Within r²SCAN, Reuss's bound at 300 K, wurtsalt ZnZrN2 (space group P3m1) is found to have a Reuss bulk modulus at 300 K by r2SCAN of 185.5 GPa.
ZnBeO2 (space group No. 122) was studied in r²SCAN, Reuss's bound at 300 K, where its Reuss bulk modulus at 300 K by r2SCAN equals 173.8 GPa.
Within r²SCAN, Reuss's bound at 300 K, MnNiZn (space group No. 63) is found to have a Reuss bulk modulus at 300 K by r2SCAN of 125.6 GPa.
Within r²SCAN, Reuss's bound at 300 K, YAlO3 (space group Pnma) is found to have a Reuss bulk modulus at 300 K by r2SCAN of 201.0 GPa. Experiment gives it a bulk modulus of 192 GPa (GdFeO3-type perovskite, isothermal, from high-pressure compression).
Within r²SCAN, Reuss's bound at 300 K, Cu3Ag (space group No. 129) is found to have a Reuss bulk modulus at 300 K by r2SCAN of 128.0 GPa.
Within r²SCAN+rVV10, Reuss's bound at 300 K, Li3P (space group Pm-3n) is found to have a Reuss bulk modulus at 300 K by r2SCAN of 40.5 GPa. Experiment gives Li3P (hexagonal Na3As-type, P63/mmc) a bulk modulus of 30 GPa (powder, 300 K, XRD pressure-volume data).
Na5Sr6Mg7 (space group No. 164) was studied in r²SCAN, Reuss's bound at 300 K, where its Reuss bulk modulus at 300 K by r2SCAN equals 16.0 GPa.
Within r²SCAN, Reuss's bound at 300 K, Ag4Zn (space group Pnma) is found to have a Reuss bulk modulus at 300 K by r2SCAN of 93.7 GPa.
Within r²SCAN, Reuss's bound at 300 K, Al2(CN2)3 (space group No. 167) is found to have a Reuss bulk modulus at 300 K by r2SCAN of 92.9 GPa.
Within r²SCAN, Reuss's bound at 300 K, ordered CsHg0.5Cd0.5F3 (space group No. 225) is found to have a Reuss bulk modulus at 300 K by r2SCAN of 58.7 GPa.
Within r²SCAN, Reuss's bound at 300 K, TlBaO3 (space group No. 74) is found to have a Reuss bulk modulus at 300 K by r2SCAN of 96.6 GPa.
Within r²SCAN, Reuss's bound at 300 K, SrCu4Sn2 (space group No. 140) is found to have a Reuss bulk modulus at 300 K by r2SCAN of 77.1 GPa.
Within r²SCAN, Reuss's bound at 300 K, Cd4BeS5 (space group No. 82) is found to have a Reuss bulk modulus at 300 K by r2SCAN of 64.5 GPa.
BaB2C16 (space group No. 65) was studied in r²SCAN, Reuss's bound at 300 K, where its Reuss bulk modulus at 300 K by r2SCAN equals 48.3 GPa.
diamond cubic Si (space group No. 227) was studied in r²SCAN, Reuss's bound at 300 K, where its Reuss bulk modulus at 300 K by r2SCAN equals 95.1 GPa. Experiment gives it a bulk modulus of 98 GPa (diamond).
Y3Th6N8 (space group No. 162) was studied in r²SCAN, Reuss's bound at 300 K, where its Reuss bulk modulus at 300 K by r2SCAN equals 141.1 GPa.
AlRhO3 (space group No. 194) was studied in r²SCAN, Reuss's bound at 300 K, where its Reuss bulk modulus at 300 K by r2SCAN equals 234.9 GPa.
BaLa2ZnO5 (space group No. 140) was studied in r²SCAN, Reuss's bound at 300 K, where its Reuss bulk modulus at 300 K by r2SCAN equals 111.8 GPa.
Within r²SCAN, Reuss's bound at 300 K, CaB2O4 (space group Pbcn) is found to have a Reuss bulk modulus at 300 K by r2SCAN of 68.1 GPa.
NiAs-type MnSe (space group No. 194) was studied in r²SCAN, Reuss's bound at 300 K, where its Reuss bulk modulus at 300 K by r2SCAN equals 66.6 GPa.
Within r²SCAN, Reuss's bound at 300 K, LaNbO4 (space group P21/c) is found to have a Reuss bulk modulus at 300 K by r2SCAN of 121.0 GPa. Experimentally, LaNbO4 (C2/c) has a bulk modulus of 111 GPa.
Mg4CdS5 (space group I4/m) was studied in r²SCAN, Reuss's bound at 300 K, where its Reuss bulk modulus at 300 K by r2SCAN equals 75.7 GPa.
Within r²SCAN, Reuss's bound at 300 K, TiCoB (space group No. 63) is found to have a Reuss bulk modulus at 300 K by r2SCAN of 196.5 GPa.
Within r²SCAN, Reuss's bound at 300 K, Mn2GeAs3 (space group No. 44) is found to have a Reuss bulk modulus at 300 K by r2SCAN of 58.6 GPa.